At the DFT-PBEsol level, monoclinic P4 W1 (C2/m) (remark: without LO-TO splitting) shows a maximum zone-center phonon frequency (no LO-TO splitting) of 525 cm^-1.
At the DFT-r2SCAN level, Rb2K2Sr3CaP4 (Fmm2) (remark: without LO-TO splitting) shows a maximum zone-center phonon frequency (no LO-TO splitting) of 238 cm^-1.
According to DFT-HSE06, trigonal N4 Nb2 Ti1 W1 (P3m1) (remark: without LO-TO splitting) has a maximum zone-center phonon frequency (no LO-TO splitting) of 654 cm^-1.
According to DFT-r2SCAN, monoclinic aluminum niobate (remark: without LO-TO splitting) has a maximum zone-center phonon frequency (no LO-TO splitting) of 935 cm^-1.
According to DFT-r2SCAN, rhombohedral Al2 B4 Hf3 (R32) (uniaxial strain ε = -1.6% along [11̄00]) (remark: without LO-TO splitting) has a maximum zone-center phonon frequency (no LO-TO splitting) of 773 cm^-1.
According to DFT-PBEsol, tetragonal Cu2 In2 Pd2 Ti1 Zr1 (P4̄m2) (remark: without LO-TO splitting) has a maximum zone-center phonon frequency (no LO-TO splitting) of 221 cm^-1.
According to DFT-r2SCAN, tetragonal Cu2 Ge1 La1 Si1 (I4mm) (remark: without LO-TO splitting) has a maximum zone-center phonon frequency (no LO-TO splitting) of 314 cm^-1.
According to DFT-PBEsol, orthorhombic Cs1 F4 Pd1 Rb1 (Pmmm) (remark: without LO-TO splitting) has a maximum zone-center phonon frequency (no LO-TO splitting) of 520 cm^-1.
At the PET-OMat-S (machine-learned potential) level, orthorhombic Al2 In2 N1 Sb3 (Pmm2) (remark: without LO-TO splitting) shows a maximum zone-center phonon frequency (no LO-TO splitting) of 350 cm^-1.
At the DFT-PBEsol level, cubic lanthanum niobate (F4̄3m) (remark: without LO-TO splitting) shows a maximum zone-center phonon frequency (no LO-TO splitting) of 920 cm^-1. When LaNbO4 (C2/c) is measured, the highest zone-centre phonon is 803 cm⁻¹ (at room temperature, by Raman spectroscopy, on a polycrystal).
According to DFT-PBEsol, orthorhombic Al3 As2 Ga1 P2 (Amm2) (external pressure of 6 GPa) (remark: without LO-TO splitting) has a maximum zone-center phonon frequency (no LO-TO splitting) of 458 cm^-1.
At the WC level, ZrSnO4 (I41/amd) (remark: without LO-TO splitting) shows a maximum zone-center phonon frequency (no LO-TO splitting) of 811 cm^-1.
At the PET-MAD-S 1.6 (machine-learned potential) level, tetragonal B1 Hg2 Li1 Se4 (I4̄) (biaxial ε_∥ = -1.5%, (001) plane) (remark: without LO-TO splitting) shows a maximum zone-center phonon frequency (no LO-TO splitting) of 555 cm^-1.
At the DFT-PBEsol level, orthorhombic Ca3 I3 P1 (Pmm2) (remark: without LO-TO splitting) shows a maximum zone-center phonon frequency (no LO-TO splitting) of 290 cm^-1.
At the PET-OMat-S (machine-learned potential) level, CuGa3Sb2Se2 (P-4m2) (remark: without LO-TO splitting) shows a maximum zone-center phonon frequency (no LO-TO splitting) of 227 cm^-1.
According to DFT-PBEsol, zinc-blende BeSe (F-43m) (+4.5% shear strain between [001] and [110]) (remark: without LO-TO splitting) has a maximum zone-center phonon frequency (no LO-TO splitting) of 525 cm^-1. In experiments on BeSe (F-43m), the highest zone-centre phonon is 501 cm⁻¹ (film, Raman scattering).
At the PET-OMAD-S (machine-learned potential) level, orthorhombic Cu1 Pt3 (Pmmm) (remark: without LO-TO splitting) shows a maximum zone-center phonon frequency (no LO-TO splitting) of 206 cm^-1.
At the DFT-PBEsol level, monoclinic F6 Li1 V1 (C2/m) (uniaxial strain ε = -1.2% along [001]) (remark: without LO-TO splitting) shows a maximum zone-center phonon frequency (no LO-TO splitting) of 674 cm^-1.
According to PBEsol+D3(BJ), rhombohedral boron monoselenide (R3̄m) (remark: without LO-TO splitting) has a maximum zone-center phonon frequency (no LO-TO splitting) of 1060 cm^-1.
According to DFT-HSE06, ScZrN2 (P4/mmm) (-1.5% uniaxial strain along [110], other dimensions held) (remark: without LO-TO splitting) has a maximum zone-center phonon frequency (no LO-TO splitting) of 561 cm^-1.
According to DFT-PBEsol, ScNi4Cu (F-43m) (at 2 GPa) (remark: without LO-TO splitting) has a maximum zone-center phonon frequency (no LO-TO splitting) of 414 cm^-1.
At the LC-ωPBE level, Na2ThAs2 (P-3m1) (remark: without LO-TO splitting) shows a maximum zone-center phonon frequency (no LO-TO splitting) of 206 cm^-1.
According to DFT-r2SCAN, tetragonal ordered Hg₀.₆Zn₀.₄Te (I4̄m2) (+2.4% axial strain along [001] at fixed cross-section) (remark: without LO-TO splitting) has a maximum zone-center phonon frequency (no LO-TO splitting) of 176 cm^-1.
At the DFT-PBEsol level, orthorhombic ordered Mg₀.₇₅Hg₀.₂₅O (Cmmm) (remark: without LO-TO splitting) shows a maximum zone-center phonon frequency (no LO-TO splitting) of 557 cm^-1.